{"compound": "W3MoSi4Ge4", "space_group": "Immm, orthorhombic", "method": "PBEsol", "volume [Å³/atom]": 14}
{"compound": "BiSrO3", "space_group": "R-3, rhombohedral", "method": "PBEsol", "volume [Å³/atom]": 16, "lab value": "BiSrO3 (P21/c): volume 15.38 Å³/atom (diffraction)"}
{"compound": "Al4Ni", "space_group": "I4/mmm, tetragonal", "method": "SOGGA", "volume [Å³/atom]": 14}
{"compound": "AgMgSr", "space_group": "Pnma, orthorhombic", "method": "PBEsol", "volume [Å³/atom]": 27}